{"compound": "MgGeO3", "space_group": "P21/m", "system": "+2.4% biaxial strain in the (001) plane", "method": "HISS", "theoretical bandgap energy [eV]": 6.10, "lab value": "unstrained MgGeO3 (Pbca): optical gap 5.68 eV (polycrystal, 295 K, diffuse reflectance)"}